Calculated properties

Task: estimate the DFT-r2SCAN result for Fe5Co4 in I4/mmm.
Answer: atomic volume 11.4 A^3/atom

Task: estimate the r²SCAN+rVV10 result for orthorhombic AsScTe in Pnma.
Answer: atomic volume 22.2 A^3/atom

Q: What does DFT-r2SCAN give for orthorhombic AgSn4 in Ccce?
A: The atomic volume is 25.7 A^3/atom.

Q: What does DFT-r2SCAN give for monoclinic CaO3Te in P21?
A: The atomic volume is 17.2 A^3/atom.
Experimentally, CaO3Te (P21) has a volume of 17.48 Å³/atom (diffraction).

Task: estimate the DFT-r2SCAN result for LaBiAl2O6 in Imm2.
Answer: atomic volume 11.0 A^3/atom

Q: What does DFT-r2SCAN give for A15 V3As in Pm-3n?
A: The atomic volume is 13.0 A^3/atom.

Task: estimate the r²SCAN+rVV10 result for orthorhombic AsHfTe in Immm.
Answer: atomic volume 22.2 A^3/atom

Q: What does r²SCAN+rVV10 give for Ga5As3S3 in Pmm2?
A: The atomic volume is 22.5 A^3/atom.

Q: What does r²SCAN+U give for tetragonal CaMg30O32V in P4/mmm?
A: The atomic volume is 9.5 A^3/atom.

Q: What does HSE06+D3 give for trigonal As4S7Si in P-3m1?
A: The atomic volume is 18.8 A^3/atom.

Task: estimate the r²SCAN+rVV10 result for alpha-Al2O3.
Answer: atomic volume 8.5 A^3/atom
In experiments on it, the volume is 8.47 Å³/atom (300 K, diffraction).

Q: What does r²SCAN+rVV10 give for tetragonal AsBa4BiO in I4mm?
A: The atomic volume is 35.1 A^3/atom.

Q: What does r²SCAN+U give for double perovskite Ho2MnNiO6?
A: The atomic volume is 10.7 A^3/atom.

Q: What does r²SCAN+rVV10 give for tetragonal AgCdCuSiTe4 in I-4?
A: The atomic volume is 29.2 A^3/atom.

Task: estimate the DFT-PBEsol result for cubic Ba3O12Ta4 in Im-3m.
Answer: atomic volume 13.8 A^3/atom

Task: estimate the DFT-HSE06 result for rhombohedral Bi2S2Se in R-3m.
Answer: atomic volume 29.9 A^3/atom